Simulation summary

Within LDA, a two-dimensional structure of Fe2PBr (P4mm) (3 layers) is found to have a DOS near E_F (about ±0.2 eV) of 0.713 states/eV per atom, a spin polarization around the Fermi energy of -23.10 % and a maximum local spin moment of 2.296 μB.
Within BLYP, the (11-20) surface of MgAg (R-3m) (4.5 Å film) is found to have a theoretical energy band gap of 0.0 eV. As measured, bulk MgAg (Pm-3m) has a band gap of 0 eV (metallic, no gap).
Within r2SCAN+D3(BJ), In2GaAlSb4 (010) (Cm) (6.8 Å film) is found to have an ionisation energy of 4.9 eV.
A sheet of GeSb2Se4 (R3m) (1 layer) was studied in LDA, where its cleavage energy E_cl equals 0.4 J/m².
A sheet of WMoSe4 (Pmma) (1 layer) was studied in PBE, where its theoretical energy band gap equals 1.5 eV. Experimentally, Mo0.5W0.5Se2 (monolayer, P63/mmc) has an optical gap of 1.57 eV (monolayer, 300 K, photoluminescence).
Within PBEsol, a neutral V_{S} center (3-fold site) in InAlS3 (P6_3/mmc) (30-atom cell, from the pure elements) is found to have a formation enthalpy of 3.1 eV.
Within PBE, ordered Ga0.5Al0.5P (11-20) (R3m) (7.7 Å film) is found to have an E_vac − E_CBM of 4.3 eV.
A neutral V_{Te} center (next to 3 Cr) in MoCrTe4 (P-6m2) (24-atom cell) was studied in rev-vdW-DF2, where its average outward relaxation of the first-neighbor shell around the defect equals 0.432 Å and its largest host-atom relaxation distance equals 1.627 Å.
MgCd2ZnTe4 (I-4) was studied in PBEsol, where its E_form equals -0.5 eV/atom.
TaNbW2Si8 (P-1) was studied in LAK (remark: doubtful: it includes the strain energy of another functional's geometry), where its E_form equals -0.3 eV/atom.
Within HSE06@PBE, YTaO4 (100) (P2_1) (10.2 Å film) is found to have an E_vac − E_CBM of 3.1 eV.
La3Sc (0001) (P6_3/mmc) (14.2 Å film) was studied in LDA, where its surface energy per unit area equals 1.0 J/m².
Within PBEsol, zinc-blende Si0.5Ge0.5 (110) (13.7 Å film, hydrogen-capped) is found to have a slab thickness between the outermost non-H nuclei of 11.70 Å and a closest contact distance among atoms other than hydrogen of 2.383 Å.
Within PBE, ilmenite-type MgTiO3 is found to have a V/N of 11 Å3/atom. When it is measured, the volume is 10.25 Å³/atom (diffraction).
TaVO4 (100) (Cmmm) (13.1 Å film) was studied in PBEsol, where its surface energy per unit area equals 1.0 J/m².
KAlTe2 (I4/mcm) was studied in LDA, where its E_form equals -0.8 eV/atom.
The (11-20) surface of 2H-ScCuO2 (P63/mmc) (6.5 Å film) was studied in HSE06, where its ionisation energy equals 5.1 eV.
An O_{C} center in Zr2TaC (P6_3/mmc) (25% O) was studied in PBE, where its DOS near E_F (about ±0.4 eV) equals 0.829 states/eV per atom.
Within PBE, C54-TiSi2 (010) (8.3 Å film) is found to have a DOS near E_F (about ±0.2 eV) of 0.542 states/eV per atom.
Within PET-OMat-S (machine-learned potential), PbGe5 (C2/m) is found to have a bulk modulus B of 46 GPa.
A neutral V_{Al} center (10-fold site) in ThPd4Al8 (C2/m) (26-atom cell, from the pure elements) was studied in PBEsol, where its formation enthalpy equals 1.7 eV.
Within PBEsol, Sr (311) (Im-3m) (8.0 Å film) is found to have a DOS near E_F (about ±0.2 eV) of 1.489 states/eV per atom.
Within rSCAN, IrTe2 (C2/m) is found to have a DOS near E_F (about ±0.4 eV) of 0.244 states/eV per atom.
Within HSE06@PBE, the (100) surface of Ga2AlP2Sb (I-4m2) (8.1 Å film) is found to have a theoretical energy band gap of 1.3 eV.